{"formula": "Mg5Ag3", "sg": "Cmmm", "xc": "r²SCAN", "computed band gap [eV]": 0.00}
{"formula": "PbZn3SSe3", "sg": "Pmm2", "xc": "HSE06", "lattice constant a [Å]": 4.056, "lattice constant b [Å]": 8.849, "lattice constant c [Å]": 5.703, "density [g/cm³]": 5.453, "mean distance to the nearest neighbour [Å]": 2.503, "shortest distance from Zn to its first shell of neighbours [Å]": 2.403}
{"formula": "chalcopyrite copper gallium ditelluride", "case": "+1.5% uniaxial strain along [100]", "xc": "GGA-PBEsol", "volume [Å³/atom]": 26.9}
{"formula": "Ca5In4Sn", "sg": "P4/mmm", "xc": "r²SCAN", "remark": "doubtful: the k-mesh, or the interpolation on it, may be too coarse", "lattice constant a [Å]": 3.860, "lattice constant c [Å]": 19.00}
{"formula": "aluminum orthovanadate (AlVO4)", "sg": "I41/amd", "case": "on the lattice of ScVO4", "xc": "HSE06", "computed smallest direct gap [eV]": 4.192, "median energy of the optical transitions [eV]": 7.958}
{"formula": "Gd2Li2In", "sg": "P4/mbm", "xc": "GGA-PBEsol", "bulk modulus [GPa]": 37}
{"formula": "Mo4ZrN4", "sg": "I4/m", "xc": "r²SCAN", "density of states within about 0.2 eV of the Fermi level [states/eV per atom]": 0.418}
{"formula": "TiTa4Fe5", "sg": "P4/mmm", "case": "-1.2% biaxial strain in the (001) plane", "xc": "GGA-PBEsol", "volume [Å³/atom]": 13.4}
{"formula": "MnN2Se2", "sg": "P-3m1", "case": "+3% biaxial strain in the (0001) plane, other dimensions held", "xc": "GGA-PBEsol", "largest spin moment on one atom [μB]": 3.110}
{"formula": "MnCo4Al2Ga", "sg": "Pmmm", "xc": "PBEsol+DMFT", "computed band gap [eV]": 0.00}
{"formula": "KBa2O6Br", "sg": "R-3", "xc": "GGA-PBEsol", "formation energy [eV/atom]": -1.51}
{"formula": "magnesium orthostannate (Mg2SnO4)", "sg": "C2/m", "xc": "TPSS", "median energy of the optical transitions [eV]": 8.996}
{"formula": "GaB4N2P3", "sg": "R3m", "xc": "vdW-DF", "density of states within about 0.2 eV of the Fermi level [states/eV per atom]": 0.126}
{"formula": "CoNi2Zn", "sg": "P4/mmm", "xc": "PBEsol+SOC", "magnetic moment [μB/atom]": 0.61}
{"formula": "Co2Pt3Ni2", "sg": "Cm", "xc": "MACE-MPA-0 (machine-learned potential)", "volume [Å³/atom]": 13.3}
{"formula": "Cu2SnTe3", "sg": "P21/m", "xc": "rev-vdW-DF2", "mean distance from the Sn site to its 10 nearest neighbours [Å]": 3.192}
{"formula": "Fe2NiSn", "sg": "P4/mmm", "case": "on the lattice of Ir2NiSn", "xc": "HSE06", "density of states within about 0.2 eV of the Fermi level [states/eV per atom]": 0.350, "spin polarisation near the Fermi level [%]": -29.13, "largest spin moment on one atom [μB]": 3.235}
{"formula": "PbZrO3", "sg": "R-3", "xc": "GGA-PBEsol", "remark": "doubtful: two programs disagree under PBEsol", "volume [Å³/atom]": 16.3, "expt.": "PbZrO3 (Pbam): volume = 14.27 Å³/atom (100 K, diffraction)"}
{"formula": "BaAu2HfS4", "sg": "I222", "xc": "SCAN", "computed smallest direct gap [eV]": 1.974}
{"formula": "Ba5TaSb3O15", "sg": "P3m1", "xc": "GGA-PBEsol", "volume [Å³/atom]": 14.2}
{"formula": "ordered Na0.5Li0.5HS", "sg": "Pm", "xc": "GGA-PBEsol", "formation energy [eV/atom]": -0.73}
{"formula": "Au5Sn", "sg": "R32", "case": "+1.5% shear strain between [0001] and [1-100]", "xc": "HSE06", "computed band gap [eV]": 0.00, "expt.": "unstrained Au5Sn (R32): band gap = 0 eV (a metal, no gap)"}
{"formula": "YSc2InN", "sg": "P4/mmm", "case": "+3% biaxial strain in the (100) plane", "xc": "r²SCAN", "volume [Å³/atom]": 20.2}
{"formula": "VTa2TiN4", "sg": "P3m1", "case": "on the lattice of VRu2TiN4", "xc": "r²SCAN", "mean distance to the nearest neighbour [Å]": 2.127, "mean distance from the Ta site to its first shell of neighbours [Å]": 2.197}